| Crystal | Symmetry | Case | Functional | Remark | Result | experiment |
|---|---|---|---|---|---|---|
| (110) tetragonal Pt4Mo5 surface | No. 139 | 11.8 Å film | HSE06 | - | calculated bandgap energy 0.00 eV | - |
| (10-11) rhombohedral Zr4Hf2Sc surface | No. 166 | 8.2 Å film | r²SCAN+SOC | doubtful: it includes the strain energy of another functional's geometry | surface energy 1.78 J m-2 | - |
| (10-10) hexagonal AuPt surface | No. 194 | 7.3 Å film | EAM (force field) | - | surface energy 1.43 J m-2 | - |
| orthorhombic Ag2SiSTe2 | No. 36 | - | PBEsol | - | direction-averaged hole mass mh (harmonic mean) 0.534 m_0; median energy of optical transitions 3.215 eV | - |
| tetragonal gallium antimonide (GaSb) | No. 119 | (100) slab, 5.5 Å film | r2SCAN | - | surface energy 0.21 J m-2 | - |
| cubic BiPdDy | No. 216 | - | PBEsol | - | lattice constant a 6.648 angstrom | a = 6.634 Å (300 K, powder X-ray diffraction) |
| tetragonal Ga4Ir5Nb | No. 123 | - | PBEsol | - | electronic density of states near the Fermi level (within about 0.2 eV) 0.289 states/eV per atom; GH 94.33 GPa; Hill-averaged Young's modulus 251.9 GPa; elastic stiffness coefficient c11 427.0 GPa; elastic stiffness coefficient c12 140.9 GPa; elastic stiffness coefficient c13 214.5 GPa | - |
| monoclinic NaGeSbO5 | No. 15 | Sn at the Ge position (Sn_Ge), 1 in 6 | r²SCANh | - | calculated max. energy gap near EF 3.726 eV; calculated energy of the lowest unoccupied state relative to the highest occupied state 3.726 eV | - |
| (100) orthorhombic CuCaP2 surface | No. 63 | 10.2 Å film | PBEsol | - | surface energy 0.96 J m-2 | - |
| Al3Ru2Mg | - | (110)-oriented slab, about 9 Å thick (on the ordered crystal's own axes) | rMS-RPBEl | - | WF 4.27 eV | - |
| trigonal ScRbGeBr6 | No. 149 | Ti at the Sc position (Ti_Sc), 1 in 6 | PET-OMat-S+D3(BJ) (machine-learned potential) | - | substitution energy E_sub 2.34 eV | - |
| PbCa2Br6 | - | Se at the Br position (Se_Br) (next to 1 Ca and 2 Pb) in a sheet, 1 in 18 | PBEsol | - | WF 6.45 eV | - |
| hexagonal niobium (Nb) | No. 194 | substitutional Ta (Ta_Nb) (16-fold site), 1 in 36 | PBEsol | - | electronic density of states near the Fermi level (within about 0.4 eV) 0.843 states/eV per atom | - |
| (100) tetragonal InAgGeO4 surface | No. 82 | 8.1 Å film | r2SCAN | - | calculated direct gap Eg,dir 1.376 eV | - |
| cubic AlPtTcTi | No. 216 | neutral Ti-on-Pt antisite (Ti_Pt), 32-atom cell, from the pure elements | WC | doubtful: it includes the strain energy of another functional's geometry | defect formation enthalpy ΔHf 2.01 eV | - |
| D022 niobium trialuminide | No. 139 | Be at the Al position (Be_Al) (site 2 of 2), 1 in 27 | r²SCAN+rVV10 | - | electronic density of states near the Fermi level (within about 0.4 eV) 0.200 states/eV per atom | - |
| orthorhombic GaIn5P2Sb4 | No. 25 | neutral In vacancy (V_In) (site 5 of 5), 24-atom cell | HSE06 | - | calculated max. energy gap near EF 0.325 eV; calculated energy of the lowest unoccupied state relative to the highest occupied state 0.000 eV | - |
| Ta4Ru2NiPdSn4 | I-4 | - | MACE-MPA-0 (machine-learned potential) | - | E_form -0.14 eV atom⁻¹ | - |
| B3NPAs | Cm | - | r²SCAN+D4 | - | E_form -0.17 eV atom⁻¹ | - |
| Cu2ZnIn2Se4S | Cm | - | HSE06 | - | calculated bandgap energy 0.78 eV | - |
| HfNiAuAl | P-3m1 | - | HSE12s | - | electronic density of states near the Fermi level (within about 0.4 eV) 0.347 states/eV per atom | - |
| CaRuPtSi2 | I-4m2 | Al substituting for Si, 1 in 10 | rMS-RPBEl | doubtful: it includes the strain energy of another functional's geometry | substitution energy E_sub 0.44 eV | - |
| NiAs-type MgSe | P63/mmc | neutral Mg vacancy, 36-atom cell | HSE06 | doubtful: the moment doesn't fit the electron count, so bands are partly filled on this k-mesh | calculated max. energy gap near EF 2.988 eV; calculated energy of the lowest unoccupied state relative to the highest occupied state 0.000 eV; net spin magnetic moment per cell 1.5 Bohr magnetons; max. atomic spin moment ms 0.147 Bohr magnetons | undoped MgSe (zincblende, F-43m): band gap 4.0 eV |
| orthorhombic AgRb2Br3Cl | No. 38 | neutral Rb vacancy (V_Rb), 28-atom cell, from the pure elements | r2SCAN | - | defect formation enthalpy ΔHf 4.36 eV | - |